{"formula": "Al2 Ca1 S4", "sg": "I422", "case": "+0.8% [100] uniaxial strain", "xc": "TASK", "calculated band gap [eV]": 4.8, "experiment": "unstrained Al2 Ca1 S4 (Fddd): band gap 4.83 eV (single crystal, 13 K, optical absorption)"}
{"formula": "Hf1 Mn4 Sc5", "sg": "P4/mmm", "xc": "MGGAC", "density of states within about 0.2 eV of the Fermi level [states/eV per atom]": 1.009, "spin polarisation near the Fermi level [%]": -15.55, "largest spin moment on one atom [μB]": 3.989}
{"formula": "Pd1 Pt1 Rh1 V1", "sg": "P4mm", "xc": "r2SCAN+rVV10", "calculated band gap [eV]": 0.0}
{"formula": "Au1 Ni2 Ti1", "sg": "P4/mmm", "xc": "DFT-r2SCAN", "density of states within about 0.2 eV of the Fermi level [states/eV per atom]": 1.297, "mean Fermi velocity [10⁵ m/s]": 1.831, "shear modulus (Hill average) [GPa]": 64.04, "Young's modulus (Hill average) [GPa]": 173.2, "elastic constant C11 [GPa]": 289.3, "elastic constant C12 [GPa]": 121.9}
{"formula": "SnGeSi4N8", "sg": "Pm", "xc": "DFT-PBEsol", "lowest optical phonon at the zone centre (negative if imaginary) [cm⁻¹]": 87.18}
{"formula": "B1 Co1", "sg": "Pnma", "case": "ε_biax = +0.75% in the (100) plane", "xc": "DFT-r2SCAN", "density of states within about 0.2 eV of the Fermi level [states/eV per atom]": 0.171, "energy relative to the unstrained cell [meV/atom]": 1.276, "mean in-plane stress, positive in tension [GPa]": 3.917}
{"formula": "Zr3SnSe2Te6", "sg": "P2/m", "xc": "mBEEF", "remark": "doubtful: it includes the strain energy of another functional's geometry", "formation energy [eV per atom]": -0.8}
{"formula": "Au1 Ni1 Pd1 Zn3", "sg": "I4/mmm", "case": "ε_biax = -0.75% in the (110) plane", "xc": "DFT-HSE06", "volume [Å³ per atom]": 14}
{"formula": "ordered Hf0.8Zr0.2S1.8Te0.2", "sg": "P3m1", "case": "ε_biax = +1% in the (0001) plane", "xc": "HSE06+D3(BJ)", "density of states within about 0.4 eV of the Fermi level [states/eV per atom]": 0.147}
{"formula": "ZrTa4Mo", "sg": "Amm2", "case": "+1.5% biaxial strain in the (010) plane", "xc": "SCAN+rVV10", "density of states within about 0.2 eV of the Fermi level [states/eV per atom]": 1.285}
{"formula": "Cl1 Ho1 S1", "sg": "Pmmn", "case": "under an applied pressure of 8 GPa", "xc": "MACE-MPA-0+D3(BJ) (machine-learned potential)", "volume [Å³ per atom]": 22}
{"formula": "A15 Nb3Sb", "case": "+1% [001] uniaxial strain", "xc": "DFT-r2SCAN", "density [g/cm³]": 8.998, "mean distance to the nearest neighbour [Å]": 2.716, "shortest distance from Sb to its first shell of neighbours [Å]": 2.945, "longest distance from Sb to its first shell of neighbours [Å]": 2.971, "mean transverse strain [%]": -0.230, "experiment": "unstrained Nb3Sb (β-W, Pm-3n): density 9.126 g/cm³"}
{"formula": "C1 N3 Ti2 Zr2", "sg": "R3m", "case": "+2.4% [0001] uniaxial strain", "xc": "DFT (LDA)", "density of states within about 0.2 eV of the Fermi level [states/eV per atom]": 0.349}
{"formula": "C8H7IO2Ru", "sg": "P-1", "xc": "AK13", "calculated smallest direct gap [eV]": 2.637}
{"formula": "Be1 Ca1 P2 Sr1", "sg": "Cmc21", "xc": "PET-MAD-S 1.6 (machine-learned potential)", "volume [Å³ per atom]": 22}
{"formula": "C4 P1 V4 W1", "sg": "R-3m", "xc": "DFT-PBEsol", "density of states within about 0.2 eV of the Fermi level [states/eV per atom]": 0.707, "shear modulus (Hill average) [GPa]": 117.9, "Young's modulus (Hill average) [GPa]": 310.6, "elastic constant C11 [GPa]": 456.4, "elastic constant C12 [GPa]": 158.4, "elastic constant C13 [GPa]": 218.5}
{"formula": "C2 N2 S1", "sg": "Pbca", "case": "ε_biax = +2% in the (100) plane", "xc": "r2SCAN+D3(BJ)", "lattice constant a [Å]": 6.472, "lattice constant b [Å]": 12.49, "lattice constant c [Å]": 8.598, "density [g/cm³]": 1.607, "mean distance to the nearest neighbour [Å]": 1.264, "shortest distance from N to its first shell of neighbours [Å]": 1.157, "experiment": "C2 N2 S1 (Pbca): a = 6.87, b = 12.84, c = 8.56 Å (diffraction, on the paper's own axes)"}
{"formula": "In3 P2 Sb1", "sg": "P31m", "xc": "PET-OMAD-S (machine-learned potential)", "lowest optical phonon at the zone centre (negative if imaginary) [cm⁻¹]": 41.18}
{"formula": "Mg4Zn2STe5", "sg": "P3m1", "case": "on the lattice of Mg4Sn2STe5", "xc": "DFT-r2SCAN", "calculated band gap [eV]": 0.0}
{"formula": "Hf4 N4 Ta1", "sg": "I4/m", "xc": "DFT-PBEsol", "remark": "without LO-TO splitting", "highest zone-center phonon frequency [cm⁻¹]": 587}
{"formula": "HfZr4In", "sg": "Cmmm", "xc": "DFT-r2SCAN", "formation energy [eV per atom]": -0.1}
{"formula": "fluorite-type MgH2", "xc": "rVV10", "density of states within about 0.2 eV of the Fermi level [states/eV per atom]": 0.067, "shear modulus (Hill average) [GPa]": 18.64, "Young's modulus (Hill average) [GPa]": 50.70, "elastic constant C11 [GPa]": 150.4, "elastic constant C12 [GPa]": 15.39, "elastic constant C44 [GPa]": 4.69}
{"formula": "Rb2CsNbO4", "sg": "I-42m", "case": "+1.5% shear strain between [001] and [100]", "xc": "DFT-PBEsol", "mean electron effective mass [electron masses]": 0.52}
{"formula": "Ca1 F6 Ti1", "sg": "Fm-3m", "xc": "DFT-r2SCAN", "density [g/cm³]": 2.382, "mean distance to the nearest neighbour [Å]": 1.922, "lattice constant a [Å]": 8.258, "mean distance from the Ti site to its 6 nearest neighbours [Å]": 1.875}